With PET-OMat-S (machine-learned potential), we obtain for B4Al3Sb4As3 in Imm2 (remark: without LO-TO splitting) a highest optical phonon frequency at Γ of 589 cm-1.
Calculations on PtSSe in P3m1 (ε_[11-20] = +0.5%, uniaxial) with r2SCAN+D3(BJ) yield a volume of 19.8 Å3/atom.
With PET-OMat-S (machine-learned potential), we obtain for gold boride (Au4B) in R-3m (-0.8% (0001) biaxial strain) a volume of 16.5 Å3/atom.
Calculations on YTiNbIr2 in I-4m2 with HSE03 yield a density of electronic states g(E) within roughly 0.2 eV on either side of the Fermi level of 0.544 states/eV per atom.
Calculations on intermetallic SrMg2Cu2 in I4/mmm with PET-OMat-S (machine-learned potential) yield a formation energy of -0.10 eV/atom.
Calculations on In4Ga2P5As in P3m1 (+3% uniaxial strain along [1-100]) with GW (G0W0@HSE06) yield a theoretical Eg of 0.95 eV.
With r2SCAN meta-GGA, we obtain for Sr2NiSeO6 in I4/m (remark: not the ground state) a volume of 11.5 Å3/atom.
With DFT-LDA, we obtain for ordered Mo0.5W0.5NbSe4 in Pmm2 a theoretical Eg of 0.00 eV.
Calculations on cadmium copper iodide (CdCu2I4) in I-42m with rSCAN (remark: doubtful: it includes the strain energy of another functional's geometry) yield a formation energy of -0.55 eV/atom.
With GFN1-xTB (tight binding), we obtain for tantalum tungsten selenide (TaW3Se8) in P-6m2 (ε_[11-20] = +2%, uniaxial) a density of electronic states g(E) within roughly 0.4 eV on either side of the Fermi level of 0.318 states/eV per atom, a strain energy of 3.490 meV per atom and a uniaxial tensile stress (negative in compression) of 2.957 GPa.
With mTASK, we obtain for C2H8IN in C2/m (3 GPa) an electron effective mass m* of 0.81 m_0.
With DFT-LDA, we obtain for In2AlN2As in Cm a density of electronic states g(E) within roughly 0.2 eV on either side of the Fermi level of 0.149 states/eV per atom.
Calculations on cadmium copper zinc oxide (CdCuZn2O4) in P2/m with DFT-LDA yield a density of electronic states g(E) within roughly 0.2 eV on either side of the Fermi level of 0.448 states/eV per atom.
With MACE-MPA-0 (machine-learned potential), we obtain for Ga2Al4P3Sb3 in P-4m2 (-2.4% biaxial strain in the (001) plane) a volume of 24.3 Å3/atom.
With HSE06 hybrid DFT, we obtain for ordered Ga0.75Al0.25As0.75Sb0.25 in R3m (+2.4% (0001) biaxial strain) a theoretical Eg of 0.56 eV.
Calculations on hafnium molybdenum sulfide (HfMo2S8) in P-3m1 with rVV10 yield a formation energy of -0.64 eV/atom.
With PET-MAD-S 1.6 (machine-learned potential), we obtain for In5As2Sb3 in R3m a K0 of 48 GPa.
With HSE06 hybrid DFT, we obtain for GeSi4C2 in R3m (+1% (0001) biaxial strain) a theoretical Eg of 0.00 eV.
With r2SCAN meta-GGA, we obtain for WCoCu4 in F-43m a net spin moment of 0.19 μ_B/atom.
Calculations on magnesium zirconium nickel antimonide (MgZrNi2Sb2) in R3m with DFT (PBEsol) yield a formation energy of -0.64 eV/atom.
With SCAN, we obtain for intermetallic W3ReMn8 in P3m1 a spectral reflectance at 589 nm of 69.79 %, a refractive index at 589 nm of 2.972, an extinction coefficient at 589 nm of 4.856, a refractive index at 193 nm of 1.001 and an extinction coefficient at 193 nm of 2.870.
Calculations on Au12Zn3Cu in Im-3m (-1.2% biaxial strain in the (001) plane) with DFT (PBEsol) yield a strain energy of 0.919 meV per atom and a direction-averaged in-plane stress σip (positive for tension) of -0.821 GPa.
With SevenNet-l3i5 (machine-learned potential), we obtain for YCuS2 in P3m1 a volume of 20.4 Å3/atom. When YCuS2 (Pnma) is measured, the volume is 21.06 Å³/atom (diffraction).
Calculations on intermetallic V5Ru2Fe in I4/mmm (ε_[001] = -1%, uniaxial) with r2SCAN meta-GGA yield a volume of 12.7 Å3/atom.